DFT results

| compound | space group | case | method | remark | result | expt. |
|---|---|---|---|---|---|---|
| Ca7ZnHf12O32 | Cm | - | HSE06 | - | calculated E_gap 5.6 eV | - |
| Fe7Al12 | P-1, #2 | - | r²SCAN | - | D_calc 4.61 g cm⁻³; decomposition energy (negative if stable) 23 meV per atom; E_coh per atom 4.22 eV per atom; density of states at the Fermi level 0.38 per eV per atom | - |
| calcium monoaluminate-II | - | Pd in an interstitial position | r²SCAN | - | binding energy E_b of one inserted Pd atom -2.77 eV; ΔV on adding one Pd atom 8.6 Å3; change in total magnetic moment of the cell on adding one Pd atom 0.00 Bohr magnetons | - |
| V3PdCu | P4/nmm, #129 | - | r²SCAN | - | bulk elastic modulus 159 GPa | - |
| Ca3SbBr3 | Pm-3m, #221 | - | r²SCAN+rVV10 | - | magnetic moment per atom 0.0 Bohr magnetons per atom | - |
| La2Al7 | P-3m1 | (11-21) surface | r²SCAN | - | surface energy σ 1.0 J m-2 | - |
| Y4CoGa3 | Pmm2, #25 | - | r²SCAN | - | D_calc 5.59 g cm⁻³; decomposition energy (negative if stable) 69 meV per atom; E_coh per atom 4.26 eV per atom; density of states at the Fermi level 0.64 per eV per atom | - |
| SrCu2GeSe4 | Ama2, #40 | - | HSE06 | - | calculated smallest direct band-gap energy E_g,dir 1.85 eV; calculated SOC-corrected band gap 1.69 eV | - |
| strontium metaphosphate | P21/c, #14 | - | HSE06 | - | calculated smallest direct band-gap energy E_g,dir 7.50 eV; calculated SOC-corrected band gap 7.48 eV; D_calc 3.20 g cm⁻³; decomposition energy (negative if stable) -24 meV per atom | SrP2O6 (amorphous): optical gap = 6.8 eV (VUV transmission edge), density = 3.15 g/cm³ (melt-quenched glass) |
| orthorhombic germanium(II) sulfide | - | Tl atom occupying a Ge lattice site | a hydrogen-like model (on r²SCAN+rVV10's band mass) | a hydrogen-like estimate | acceptor ionisation energy (E_A − E_V) 0.05 eV; deepest defect level measured from the nearest band edge 0.05 eV | - |
| AgHg2AlSe4 | I-42m, #121 | - | r²SCAN+rVV10 | - | D_calc 6.66 g cm⁻³; decomposition energy (negative if stable) 17 meV per atom; E_coh per atom 2.87 eV per atom | - |
| HgCd3As2Br2 | Pmma, #51 | - | HSE06 | - | calculated smallest direct band-gap energy E_g,dir 1.78 eV; calculated SOC-corrected band gap 1.78 eV | - |
| Nowotny–Juza LiMgAs | - | - | HSE06 | - | calculated smallest direct band-gap energy E_g,dir 2.55 eV; calculated SOC-corrected band gap 1.84 eV | - |
| TmNiSi2 | Cmcm, #63 | - | r²SCAN | 4f moments left out | magnetic moment per atom 0.0 Bohr magnetons per atom | - |
| Cu4Zn3Ga2 | P4/mmm, #123 | - | r²SCAN+rVV10 | - | magnetic moment per atom 0.0 Bohr magnetons per atom | - |
| cadmoindite (cadmium thioindate) | - | - | r²SCAN | - | volume 23 Å3/atom | volume = 22.48 Å³/atom (diffraction) |